When ordered Hf0.5Ti0.5N (P4/mmm) ([110]–[001] shear strain: +4.5%) is calculated with SevenNet-0 (machine-learned potential), the strain energy Es is 5.425 meV/atom and the shear stress is 3.637 GPa.
We ran r2SCAN meta-GGA on VTiCN (P4/mmm) and found that its near-Fermi-level density of states (DOS, window half-width ≈ 0.2 eV) is 0.519 states/eV per atom and its mean magnitude of the group velocity on the Fermi surface is 4.864 10⁵ m/s.
When BiCuSe2 (R3m) is calculated with MACE-MPA-0 (machine-learned potential), the ΔHf is -0.15 eV per atom. As measured, BiCuSe2 (phase not stated) has a formation enthalpy of -105.9 kJ/mol (298 K, EMF).
When In (Im-3m) is calculated with DFT-LDA, the near-Fermi-level density of states (DOS, window half-width ≈ 0.2 eV) is 0.472 states/eV per atom and the mean magnitude of the group velocity on the Fermi surface is 14.61 10⁵ m/s.
We ran DFT (PBEsol) on B2 ZrRu (Pm-3m) and found that its cell length a is 3.232 Å, its density ρ is 9.457 g/cm3 and its nearest-neighbor distance averaged over all atoms is 2.799 Å. As measured, it has a = 3.253 Å (diffraction).
We ran MACE-MPA-0 (machine-learned potential) on MoNbN2 (P3m1) and found that its V/N is 12.5 Å³/atom.
We ran DFT (PBE) on ferroelectric orthorhombic hafnium dioxide ([100]–[010] shear strain: +3%) and found that its average electron effective mass is 1.89 m₀.
When Cs4IrPtF12 (P-3m1) is calculated with SevenNet-l3i5 (machine-learned potential), the arithmetic mean of the Voigt and Reuss shear moduli is 5.43 GPa, the aggregate Young's modulus Y (VRH) is 14.59 GPa, the C11 is 33.38 GPa, the C12 is 14.56 GPa, the C13 is 8.97 GPa and the C33 is 17.50 GPa.
When ThCr2Si2-type Co2BaAs2 is calculated with DFT (PBEsol) (remark: doubtful: it includes the strain energy of another functional's geometry), the ΔHf is -0.63 eV per atom.
We ran PBE+D3(BJ) on ordered MoS0.25Se1.75 (P3m1) and found that its mh* (harmonic average over directions) is 1.079 m₀.
When TiSi3O8 (R-3m) (biaxial ε∥ = -1.5%, (11-20) plane) is calculated with DFT (PBEsol), the theoretical minimum direct energy gap is 4.445 eV.
We ran DFT (PBEsol) on Ta3Zr2C5 (C2/m) (+2.25% biaxial strain parallel to (001), zero out-of-plane strain) and found that its nearest-neighbor distance averaged over all atoms is 2.249 Å, its minimum distance from C to its nearest neighbors is 2.228 Å and its first-shell C bond distance (max.) is 2.358 Å.
When Sb3AsSe3 (R3m) (uniaxially strained by +2.4% along [1-100]) is calculated with PBE+D3(BJ) (remark: doubtful), the average electron effective mass is 0.95 m₀.
When Al2GaInSb4 (P-4m2) is calculated with GW (G0W0 from PBE), the theoretical electronic band gap is 0.83 eV.
When cadmium selenide (Fm-3m) (initial structure: rock salt) is calculated with WC (remark: doubtful), the near-Fermi-level density of states (DOS, window half-width ≈ 0.4 eV) is 0.184 states/eV per atom.
When Ta2SnMgO8 (Amm2) (biaxial ε∥ = +0.5%, (010) plane) is calculated with r2SCAN0, the theoretical electronic band gap is 4.75 eV.